First-principles data

PET-MAD-S 1.6 (machine-learned potential) predicts that ZnGeN2 in R3m (on the lattice of ZnSiN2) has a shear modulus (Hill average) of 92.50 GPa, a Young's modulus (Hill average) of 247.3 GPa, an elastic constant C11 of 413.7 GPa, an elastic constant C12 of 191.1 GPa, an elastic constant C13 of 151.5 GPa and an elastic constant C33 of 457.3 GPa. Stillinger-Weber (force field) predicts that Hg<sub>4</sub>Zn<sub>4</sub>S<sub>7</sub>Se in #156 has a shear modulus (Hill average) of 28.58 GPa, a Young's modulus (Hill average) of 76.69 GPa, an elastic constant C11 of 121.6 GPa, an elastic constant C12 of 61.77 GPa, an elastic constant C13 of 57.96 GPa and an elastic constant C33 of 127.7 GPa. MACE-MPA-0 (machine-learned potential) predicts that Zn<sub>4</sub>ZrP<sub>2</sub>Bi<sub>2</sub> in #123 has a shear modulus (Hill average) of 21.03 GPa, a Young's modulus (Hill average) of 56.45 GPa, an elastic constant C11 of 85.96 GPa, an elastic constant C12 of 51.71 GPa, an elastic constant C13 of 42.54 GPa and an elastic constant C33 of 91.45 GPa. PET-OMAD-S+D3(BJ) (machine-learned potential) gives BiAsSe<sub>2</sub>Te in #160 a shear modulus (Hill average) of 23.87 GPa, a Young's modulus (Hill average) of 62.07 GPa, an elastic constant C11 of 85.69 GPa, an elastic constant C12 of 30.23 GPa, an elastic constant C13 of 43.26 GPa and an elastic constant C33 of 62.88 GPa. PET-OMat-S (machine-learned potential) predicts that Pd<sub>3</sub>AgSn in #160 has a shear modulus (Hill average) of 12.48 GPa, a Young's modulus (Hill average) of 35.95 GPa, a Poisson's ratio (Hill average) of 0.440, a longitudinal speed of sound in a polycrystal of 3.377 km/s, a transverse speed of sound in a polycrystal of 1.103 km/s and an elastic Debye temperature of 143.5 K. SevenNet-0 (machine-learned potential) gives Mg<sub>4</sub>Ta<sub>2</sub>Se<sub>9</sub> in #165 a shear modulus (Hill average) of 14.44 GPa, a Young's modulus (Hill average) of 39.57 GPa, an elastic constant C11 of 74.63 GPa, an elastic constant C12 of 37.85 GPa, an elastic constant C13 of 39.19 GPa and an elastic constant C33 of 75.19 GPa. SevenNet-l3i5 (machine-learned potential) gives AuBiS<sub>4</sub> in #10 a shear modulus (Hill average) of 10.33 GPa and a Young's modulus (Hill average) of 26.06 GPa. DFT-PBE predicts that Sn<sub>2</sub>GeSi<sub>5</sub> in #8 has a shear modulus (Hill average) of 44.06 GPa and a Young's modulus (Hill average) of 108.1 GPa. PET-MAD-S 1.6 (machine-learned potential) predicts that Ca3PI3 in Pm-3m has a shear modulus (Hill average) of 22.05 GPa, a Young's modulus (Hill average) of 54.09 GPa, an elastic constant C11 of 77.56 GPa, an elastic constant C12 of 10.65 GPa, an elastic constant C44 of 16.58 GPa and a Poisson's ratio (Hill average) of 0.227. SevenNet-0 (machine-learned potential) gives La<sub>2</sub>TiBiO<sub>6</sub> in #146 a shear modulus (Hill average) of 23.76 GPa, a Young's modulus (Hill average) of 63.53 GPa, an elastic constant C11 of 150.5 GPa, an elastic constant C12 of 106.1 GPa, an elastic constant C13 of 45.36 GPa and an elastic constant C33 of 47.39 GPa. PET-OMAD-S (machine-learned potential) predicts that HfMoN<sub>2</sub> in #187 has a shear modulus (Hill average) of 71.89 GPa, a Young's modulus (Hill average) of 196.1 GPa, an elastic constant C11 of 338.4 GPa, an elastic constant C12 of 240.3 GPa, an elastic constant C13 of 118.3 GPa and an elastic constant C33 of 534.2 GPa. When CrSi2 (P6422) is measured, the shear modulus is 153.3 GPa (single crystal), the Young's modulus is 347 GPa, the C11 is 372.2 GPa (single crystal), the C12 is 45.3 GPa (single crystal) and the C13 is 82.6 GPa (single crystal). DFT-PBE gives CrSi<sub>2</sub> in #181 a shear modulus (Hill average) of 157.0 GPa, a Young's modulus (Hill average) of 371.9 GPa, an elastic constant C11 of 403.4 GPa, an elastic constant C12 of 65.98 GPa and an elastic constant C13 of 105.2 GPa. BLYP+D3 gives InGaSb2 in P3m1 a shear modulus (Hill average) of 22.67 GPa, a Young's modulus (Hill average) of 57.19 GPa, an elastic constant C11 of 71.94 GPa, an elastic constant C12 of 27.10 GPa, an elastic constant C13 of 17.12 GPa and an elastic constant C33 of 93.74 GPa. PET-OMat-S (machine-learned potential) gives HfZrN2 in P4/mmm (on the lattice of HfTiN2) a shear modulus (Hill average) of 167.1 GPa, a Young's modulus (Hill average) of 437.8 GPa, an elastic constant C11 of 591.6 GPa, an elastic constant C12 of 381.3 GPa, an elastic constant C13 of 172.2 GPa and an elastic constant C33 of 820.9 GPa. DFT-r2SCAN gives Sn<sub>3</sub>GeO<sub>8</sub> in #65 a shear modulus (Hill average) of 109.2 GPa, a Young's modulus (Hill average) of 282.2 GPa, a Poisson's ratio (Hill average) of 0.292, a longitudinal speed of sound in a polycrystal of 7.409 km/s and a transverse speed of sound in a polycrystal of 4.016 km/s. PET-OMat-S (machine-learned potential) predicts that Sn<sub>2</sub>Si<sub>3</sub>C<sub>5</sub> in #156 has a shear modulus (Hill average) of 124.5 GPa, a Young's modulus (Hill average) of 297.6 GPa, an elastic constant C11 of 337.9 GPa, an elastic constant C12 of 76.86 GPa, an elastic constant C13 of 57.82 GPa and an elastic constant C33 of 408.1 GPa. DFT-PBEsol gives Ca3Ag3PBi2 in P-6 (remark: doubtful) a shear modulus (Hill average) of 30.62 GPa, a Young's modulus (Hill average) of 78.53 GPa, an elastic constant C11 of 93.11 GPa, an elastic constant C12 of 36.58 GPa, an elastic constant C13 of 45.43 GPa and an elastic constant C33 of 102.4 GPa. DFT-PBE gives Na<sub>2</sub>TaNbO<sub>6</sub> in #123 a shear modulus (Hill average) of 107.8 GPa, a Young's modulus (Hill average) of 271.7 GPa, an elastic constant C11 of 423.1 GPa, an elastic constant C12 of 71.27 GPa and an elastic constant C13 of 71.24 GPa. PET-OMat-S (machine-learned potential) gives Ni<sub>3</sub>NCl<sub>3</sub> in #221 a shear modulus (Hill average) of 40.25 GPa, a Young's modulus (Hill average) of 106.2 GPa, an elastic constant C11 of 166.3 GPa, an elastic constant C12 of 63.31 GPa and an elastic constant C44 of 34.13 GPa. SevenNet-0 (machine-learned potential) gives Co2NiGe6 in P-3m1 a shear modulus (Hill average) of 16.85 GPa, a Young's modulus (Hill average) of 48.13 GPa, an elastic constant C11 of 136.6 GPa, an elastic constant C12 of 101.4 GPa, an elastic constant C13 of 97.78 GPa and an elastic constant C33 of 140.2 GPa. SevenNet-0 (machine-learned potential) gives InGa3AlAs5 in Imm2 a shear modulus (Hill average) of 24.31 GPa, a Young's modulus (Hill average) of 63.55 GPa, a Poisson's ratio (Hill average) of 0.307, a Vickers hardness (empirical estimate) of 3.671 GPa, a longitudinal speed of sound in a polycrystal of 4.242 km/s and a transverse speed of sound in a polycrystal of 2.239 km/s. DFT-PBE gives erlichmanite (OsS<sub>2</sub>) a shear modulus (Hill average) of 139.1 GPa, a Young's modulus (Hill average) of 337.2 GPa, an elastic constant C11 of 452.8 GPa, an elastic constant C12 of 66.36 GPa, an elastic constant C44 of 111.4 GPa and a Poisson's ratio (Hill average) of 0.212. SevenNet-l3i5 (machine-learned potential) predicts that Sr<sub>2</sub>HfMoN<sub>4</sub> in #12 has a shear modulus (Hill average) of 77.69 GPa and a Young's modulus (Hill average) of 199.0 GPa. DFT-PBEsol gives stannite Cu2HgSiTe4 in I-42m a shear modulus (Hill average) of 22.84 GPa, a Young's modulus (Hill average) of 60.38 GPa, an elastic constant C11 of 76.49 GPa, an elastic constant C12 of 46.20 GPa, an elastic constant C13 of 47.45 GPa and an elastic constant C33 of 73.20 GPa. MACE-MPA-0 (machine-learned potential) predicts that zinc-blende SiGe in F-43m has a shear modulus (Hill average) of 42.90 GPa, a Young's modulus (Hill average) of 108.1 GPa, an energy relative to the Imm2 structure of 13.31 meV/atom, a Poisson's ratio (Hill average) of 0.260, a Vickers hardness (empirical estimate) of 6.478 GPa and a longitudinal speed of sound in a polycrystal of 5.862 km/s. PET-OMAD-S (machine-learned potential) gives Ti<sub>6</sub>ZnSn in #187 a shear modulus (Hill average) of 64.69 GPa, a Young's modulus (Hill average) of 163.8 GPa, an elastic constant C11 of 200.1 GPa, an elastic constant C12 of 80.15 GPa, an elastic constant C13 of 70.84 GPa and an elastic constant C33 of 204.9 GPa. MACE-MPA-0 (machine-learned potential) gives ZnCo3C in Pm-3m a shear modulus (Hill average) of 91.66 GPa, a Young's modulus (Hill average) of 238.8 GPa, an elastic constant C11 of 369.1 GPa, an elastic constant C12 of 118.3 GPa, an elastic constant C44 of 74.18 GPa and a Poisson's ratio (Hill average) of 0.303. DFT-PBEsol predicts that Ni<sub>4</sub>TiSiO<sub>8</sub> in #216 has a shear modulus (Hill average) of 68.40 GPa, a Young's modulus (Hill average) of 185.0 GPa, an elastic constant C11 of 307.9 GPa, an elastic constant C12 of 158.6 GPa, an elastic constant C44 of 64.52 GPa and a largest spin moment on one atom of 1.514 μB. PET-OMat-S (machine-learned potential) predicts that InGaAlN<sub>3</sub> in #156 has a shear modulus (Hill average) of 82.27 GPa, a Young's modulus (Hill average) of 208.8 GPa, an elastic constant C11 of 264.3 GPa, an elastic constant C12 of 93.11 GPa, an elastic constant C13 of 82.64 GPa and an elastic constant C33 of 314.2 GPa. PET-OMat-S+D3(BJ) (machine-learned potential) predicts that MgGeN<sub>2</sub> in #156 has a shear modulus (Hill average) of 72.94 GPa, a Young's modulus (Hill average) of 185.1 GPa, an elastic constant C11 of 240.4 GPa, an elastic constant C12 of 95.14 GPa, an elastic constant C13 of 57.72 GPa and an elastic constant C33 of 299.2 GPa. DFT-PBE predicts that KCuO in P4/mmm has a shear modulus (Hill average) of 23.69 GPa, a Young's modulus (Hill average) of 59.95 GPa, a highest zone-centre vibration of the computed cell of 766.4 cm⁻¹, a Poisson's ratio (Hill average) of 0.265, a longitudinal speed of sound in a polycrystal of 4.731 km/s and a transverse speed of sound in a polycrystal of 2.675 km/s. In experiments on Cu (Fm-3m), the shear modulus is 48.3 GPa (293 K, 99.9% purity), the Young's modulus is 117 GPa (hard temper), the C11 is 176.2 GPa (0 K, adiabatic), the C12 is 123.9 GPa (single crystal, 293 K, adiabatic), the C44 is 75.4 GPa (single crystal, 298 K, adiabatic) and the Poisson's ratio is 0.34 (polycrystal, 295 K). GFN1-xTB (tight binding) gives Cu in Fm-3m a shear modulus (Hill average) of 18.56 GPa, a Young's modulus (Hill average) of 51.28 GPa, an elastic constant C11 of 87.62 GPa, an elastic constant C12 of 64.34 GPa, an elastic constant C44 of 25.39 GPa and a Poisson's ratio (Hill average) of 0.382.